DFT results

Crystal	Space group	Case	Theory	Remark	Result	experiment
CaLaMg4As4	C2/m	-	PET-MAD-S 1.6 (machine-learned potential)	-	aggregate shear-wave velocity VS 3.016 km/s; Debye temperature from elastic constants 345.4 K	-
WMoSi4C6	P3m1, no. 156	-	MACE-MPA-0 (machine-learned potential)	-	volume 11 Å³/atom	-
Rb2GeSeTe	P21/m, no. 11	-	DFT (LDA)	doubtful: it includes the strain energy of another functional's geometry	heat of formation -0.7 eV per atom	-
Ag4In3SnSb4	Pm, no. 6	-	DFT-r2SCAN	-	heat of formation 0.1 eV per atom	-
TlIn3H4Se4	P1, no. 1	on the lattice of TlIn3H4S4	vdW-DF-cx	-	calculated minimum direct band gap 1.582 eV	-
Mg2CdZnS4	Cm, no. 8	-	BLYP+D3	-	directional harmonic mean hole mass ⟨1/mh*⟩⁻¹ 0.756 m0	-
MoNb6In	Pm-3, no. 200	-	MS2	doubtful	density of states N(E) averaged over approximately EF ± 0.2 eV 0.750 states/eV per atom	-
foordite tin niobate	-	-	DFT-HSE06	-	calculated energy band gap 2.7 eV	optical gap 2.3 eV (powder, diffuse reflectance)
Mn2Fe	C2/c	-	WC	-	density of states N(E) averaged over approximately EF ± 0.2 eV 1.084 states/eV per atom	-
NaLi2MoF6	R-3	+3% uniaxial strain along [0001]	DFT-HSE06	doubtful: two programs disagree under PBEsol	maximum first-shell F–neighbour separation r_max 2.429 Å	-
ordered Hf0.5Zr1.5Cu	P4mm, no. 99	-	DFT-r2SCAN	without LO-TO splitting	highest phonon wavenumber at q = 0 (without LO–TO splitting) 212 cm-1	-
In2GaAlAsP3	Cm, no. 8	-	DFT-PBEsol	-	volume 23 Å³/atom	-
BaSrZnMoO6	F-43m, no. 216	-	DFT-HSE06	-	heat of formation -2.4 eV per atom	-
ordered Mg0.5Zn0.5S	I-42d, no. 122	at 4 GPa	DFT (LDA)	-	calculated minimum direct band gap 2.765 eV	-
Mo2IrZn	P4/mmm	-	DFT-r2SCAN	-	min. optical phonon freq. at Γ (imag. as negative) 94.32 cm-1	-
Zn4SnGe3N8	P1, no. 1	-	PET-MAD-S 1.6 (machine-learned potential)	-	K0 170 GPa	-
InAl3As2Sb2	R3m, no. 160	at 3 GPa	DFT-HSE06	-	volume 26 Å³/atom	-
Ca2La4Ge2ON	I4/mmm	-	DFT-PBEsol	-	density of states N(E) averaged over approximately EF ± 0.2 eV 0.637 states/eV per atom; shear modulus (VRH average) 42.65 GPa; isotropic Young's modulus in the Voigt–Reuss–Hill (VRH) scheme 107.3 GPa; c11 122.0 GPa; c12 69.75 GPa; c13 38.64 GPa	-
Sr2AgCd	Amm2, no. 38	-	PET-OMAD-S (machine-learned potential)	without LO-TO splitting	highest phonon wavenumber at q = 0 (without LO–TO splitting) 123 cm-1	-
Li2CrOF5	Cm, no. 8	-	PET-OMat-S (machine-learned potential)	without LO-TO splitting	highest phonon wavenumber at q = 0 (without LO–TO splitting) 963 cm-1	-
CaLa3Pd2Zn4	C2, no. 5	-	DFT-r2SCAN	-	K0 62 GPa	-
Nb5W3	R32, no. 155	-	revTPSS	-	volume 17 Å³/atom	-
Fe2CoGe	C2/m, no. 12	-	DFT-PBEsol	doubtful: it relaxed to a cell whose proportions differ from the given one's by over 8%	magnetization M 1.3 μB/atom	Fe2CoGe (F-43m): saturation moment per atom 1.25 μB (polycrystal, 5 K, SQUID magnetometry at 5 T)
CsRbV2N4	F-43m, no. 216	-	vdW-DF3-opt2	doubtful: the cell and its end members may not have kept one structure	energy of mixing ΔE_mix (reference states: RbVN2 and CsVN2, both in space group Fd-3m) -1.396 meV per atom	-
MgZnGeS4	I-4, no. 82	-	DFT-r2SCAN	-	D_calc 3.162 g/cm³; mean distance to the closest neighbouring atom 2.278 Å; lattice parameter a 5.407 Å; unit-cell parameter c 10.44 Å; average of the 4 shortest interatomic distances from the Mg site 2.467 Å	-
Cu2AlInW4O16	C2, no. 5	-	DFT-PBEsol	-	heat of formation -2.0 eV per atom	-
Mg3TiRh4	P4/mmm, no. 123	-	TM	-	calculated energy band gap 0.0 eV	-
BaCrF6	R-3m, no. 166	+1% biaxial strain in the (0001) plane	MACE-MPA-0 (machine-learned potential)	-	min. optical phonon freq. at Γ (imag. as negative) 50.11 cm-1	-
MgZnSi2O6	I222, no. 23	-	SevenNet-0 (machine-learned potential)	-	aggregate shear-wave velocity VS 3.376 km/s; Debye temperature from elastic constants 466.2 K	-
Ag4TiTe4	I-42m, no. 121	-	DFT-HSE06	-	heat of formation -0.4 eV per atom	-
Ag3AuO2	R-3m, no. 166	-	DFT (LDA)	doubtful: it relaxed to a cell whose proportions differ from the given one's by over 8%	volume 17 Å³/atom	-
K5H4Cl	Immm, no. 71	on the lattice of Rb5H4Cl	DFT-PBEsol	-	static dielectric constant ε0 17	-